CsCuS4 (P212121): calculated and measured properties

### Volume
| source | value | notes |
|---|---|---|
| DFT-r2SCAN | 26.77 Å³/atom | calculated |
| HSEsol | 25.85 Å³/atom | calculated |
| r2SCAN+rVV10 | 25.47 Å³/atom | calculated |
| DFT-HSE06 | 27.92 Å³/atom | calculated |
| lab | 25.62 Å³/atom | diffraction |